Computed values

## AuI₇Pb₂ (P1̄)
MACE-MPA-0+D3(BJ) (machine-learned potential) results
modulus of rigidity (Hill average): 7.47 GPa
polycrystalline Young's modulus (Hill): 19.20 GPa
Poisson's ratio νH in the Hill approximation: 0.285
polycrystalline P-wave velocity: 1.971 km s⁻¹
isotropic aggregate VS: 1.080 km s⁻¹
Debye temperature derived from elastic moduli: 105.8 K

## GeO₆SeSr (P312)
GGA-PBEsol results
modulus of rigidity (Hill average): 58.31 GPa
polycrystalline Young's modulus (Hill): 149.7 GPa
C11: 261.6 GPa
C12: 106.2 GPa
C13: 55.54 GPa

## CaK₂S₄Zr (P2/m)
Hartree-Fock results
modulus of rigidity (Hill average): 28.12 GPa
polycrystalline Young's modulus (Hill): 68.96 GPa
Poisson's ratio νH in the Hill approximation: 0.226
polycrystalline P-wave velocity: 5.538 km s⁻¹
isotropic aggregate VS: 3.295 km s⁻¹

## cubic antiperovskite AlLa₃N
PET-OMAD-S (machine-learned potential) results
modulus of rigidity (Hill average): 30.25 GPa
polycrystalline Young's modulus (Hill): 78.49 GPa
C11: 128.4 GPa
C12: 32.70 GPa
C44: 22.06 GPa
Poisson's ratio νH in the Hill approximation: 0.297

## As₄Ga₆PSb (Pmm2)
GGA-PBEsol results
modulus of rigidity (Hill average): 41.79 GPa
polycrystalline Young's modulus (Hill): 104.1 GPa
Poisson's ratio νH in the Hill approximation: 0.246
empirically estimated Vickers hardness: 6.310 GPa
polycrystalline P-wave velocity: 4.879 km s⁻¹

## In2Al3As3Sb2 (Imm2)
PET-OMat-S (machine-learned potential) results
modulus of rigidity (Hill average): 27.08 GPa
polycrystalline Young's modulus (Hill): 69.22 GPa
Poisson's ratio νH in the Hill approximation: 0.278
empirically estimated Vickers hardness: 4.089 GPa
polycrystalline P-wave velocity: 4.398 km s⁻¹
isotropic aggregate VS: 2.438 km s⁻¹

## CuInO₄Si (Imma)
MACE-MPA-0 (machine-learned potential) results
modulus of rigidity (Hill average): 49.23 GPa
polycrystalline Young's modulus (Hill): 130.6 GPa
Poisson's ratio νH in the Hill approximation: 0.327
polycrystalline P-wave velocity: 5.893 km s⁻¹
isotropic aggregate VS: 2.989 km s⁻¹
Debye temperature derived from elastic moduli: 440.1 K

## AlIn₆N₆Sb (R3m)
MACE-MPA-0 (machine-learned potential) results
modulus of rigidity (Hill average): 24.25 GPa
polycrystalline Young's modulus (Hill): 63.52 GPa
C11: 132.8 GPa
C12: 62.70 GPa
C13: 17.86 GPa
C33: 76.02 GPa

## ordered Mg₀.₅Cd₀.₅HOF (Pm)
GGA-PBEsol results
modulus of rigidity (Hill average): 34.21 GPa
polycrystalline Young's modulus (Hill): 90.96 GPa
Poisson's ratio νH in the Hill approximation: 0.329
polycrystalline P-wave velocity: 5.582 km s⁻¹
isotropic aggregate VS: 2.816 km s⁻¹

## Ag₃Nb (P4/nmm)
PET-OMat-S (machine-learned potential) results
modulus of rigidity (Hill average): 21.21 GPa
polycrystalline Young's modulus (Hill): 59.55 GPa
C11: 115.9 GPa
C12: 113.3 GPa
C13: 85.83 GPa
C33: 127.6 GPa

## Hf3NbRh2 (P4/mmm)
PET-MAD-S 1.6 (machine-learned potential) results
modulus of rigidity (Hill average): 44.93 GPa
polycrystalline Young's modulus (Hill): 121.9 GPa
C11: 190.0 GPa
C12: 156.1 GPa
C13: 98.38 GPa
C33: 198.3 GPa

## Cl₆Cs₂LiRh (P3̄m1)
vdW-DF3-opt2 results
modulus of rigidity (Hill average): 9.80 GPa
polycrystalline Young's modulus (Hill): 25.05 GPa
C11: 37.28 GPa
C12: 12.51 GPa
C13: 6.86 GPa

## Ca₂CuNi₂ (Immm)
PET-OMat-S (machine-learned potential) results
modulus of rigidity (Hill average): 32.54 GPa
polycrystalline Young's modulus (Hill): 83.69 GPa
Poisson's ratio νH in the Hill approximation: 0.286
polycrystalline P-wave velocity: 4.812 km s⁻¹
isotropic aggregate VS: 2.634 km s⁻¹
Debye temperature derived from elastic moduli: 330.7 K

## Mg4AlSn (P4/mmm)
PET-MAD-S 1.6 (machine-learned potential) results
modulus of rigidity (Hill average): 26.17 GPa
polycrystalline Young's modulus (Hill): 65.10 GPa
C11: 77.01 GPa
C12: 20.84 GPa
C13: 28.57 GPa
C33: 71.21 GPa

## Cu₂HfRh₂ScSi₄ (C222)
PET-MAD-S 1.6 (machine-learned potential) results
modulus of rigidity (Hill average): 60.69 GPa
polycrystalline Young's modulus (Hill): 161.7 GPa
highest Γ-point phonon frequency of the simulation cell: 516.1 cm-1
formation energy referenced to the I4̄m2 phases of ScRhCuSi₂ and HfRhCuSi₂: 0.721 meV/atom
Poisson's ratio νH in the Hill approximation: 0.332
polycrystalline P-wave velocity: 5.651 km s⁻¹

## CaO₃Sr₂ (P3̄m1)
PET-OMAD-S (machine-learned potential) results
modulus of rigidity (Hill average): 60.31 GPa
polycrystalline Young's modulus (Hill): 149.4 GPa
C11: 172.7 GPa
C12: 56.67 GPa
C13: 57.02 GPa
C33: 171.6 GPa

## MgZnAl4O8 (R3m)
PET-MAD-S 1.6 (machine-learned potential) results
modulus of rigidity (Hill average): 114.3 GPa
polycrystalline Young's modulus (Hill): 286.8 GPa
C11: 372.9 GPa
C12: 117.4 GPa
C13: 96.07 GPa
C33: 388.6 GPa

## Cl₂F₂KTi (P4/mmm)
PET-OMat-S (machine-learned potential) results
modulus of rigidity (Hill average): 22.19 GPa
polycrystalline Young's modulus (Hill): 57.13 GPa
C11: 132.2 GPa
C12: 16.01 GPa
C13: 13.20 GPa
C33: 71.09 GPa

## δ′-niobium nitride (P6₃/mmc), 5 GPa
PET-OMAD-S (machine-learned potential) results
modulus of rigidity (Hill average): 179.4 GPa
polycrystalline Young's modulus (Hill): 452.5 GPa
C11: 535.5 GPa
C12: 214.2 GPa
C13: 196.8 GPa
C33: 555.7 GPa
observed: NbN (hexagonal epsilon, P63/mmc) at ambient pressure: shear modulus = 201 GPa (ceramic, 300 K, ultrasonic measurements); NbN (hexagonal) at ambient pressure: Young's modulus = 480 GPa

## MgCd2ZnTe4 (Pmm2)
PET-MAD-S 1.6 (machine-learned potential) results
modulus of rigidity (Hill average): 15.18 GPa
polycrystalline Young's modulus (Hill): 40.37 GPa
highest Γ-point phonon frequency of the simulation cell: 255.5 cm-1
formation energy referenced to the Pmm2 phases of Cd₃ZnTe₄ and Mg₃ZnTe₄: -3.761 meV/atom
Poisson's ratio νH in the Hill approximation: 0.329
polycrystalline P-wave velocity: 3.393 km s⁻¹

## Ca₂Ir₃Si (R3̄m)
PET-MAD-S 1.6 (machine-learned potential) results
modulus of rigidity (Hill average): 75.19 GPa
polycrystalline Young's modulus (Hill): 194.3 GPa
C11: 265.1 GPa
C12: 101.2 GPa
C13: 88.46 GPa
C33: 317.7 GPa

## AlOSc₂Ti (P4/mmm)
SevenNet-0 (machine-learned potential) results
remark: doubtful: it relaxed to a cell whose proportions differ from the given one's by over 8%
modulus of rigidity (Hill average): 53.46 GPa
polycrystalline Young's modulus (Hill): 135.0 GPa
C11: 206.8 GPa
C12: 39.11 GPa
C13: 55.64 GPa
C33: 145.9 GPa

## Cu4SnTe4 (I-42m)
PET-OMAD-S (machine-learned potential) results
modulus of rigidity (Hill average): 12.48 GPa
polycrystalline Young's modulus (Hill): 34.70 GPa
C11: 57.25 GPa
C12: 46.57 GPa
C13: 47.31 GPa
C33: 87.40 GPa

## Lu10PN (P2/m)
PET-OMAD-S (machine-learned potential) results
modulus of rigidity (Hill average): 30.18 GPa
polycrystalline Young's modulus (Hill): 75.89 GPa
Poisson's ratio νH in the Hill approximation: 0.257
polycrystalline P-wave velocity: 3.019 km s⁻¹
isotropic aggregate VS: 1.726 km s⁻¹
Debye temperature derived from elastic moduli: 196.6 K